At the r2SCAN level, IrP2 (iridium phosphide) in P21/c shows a lattice constant a of 5.770 Å, a lattice constant b of 5.806 Å, a lattice constant c of 5.870 Å, a density of 9.216 g/cm³, a mean distance to the nearest neighbour of 2.258 Å and a β of the conventional cell of 111.3 °. As measured, it has a = 5.74, b = 5.79, c = 5.85 Å (powder, on the paper's own axes) and a density of 9.325 g/cm³ (x-ray).

According to PBEsol, V_{Zr}^0 in intermetallic ZrCoNiZn in F-43m (relative to the pure elements, supercell of 32 atoms) has a formation energy of 3.26 eV.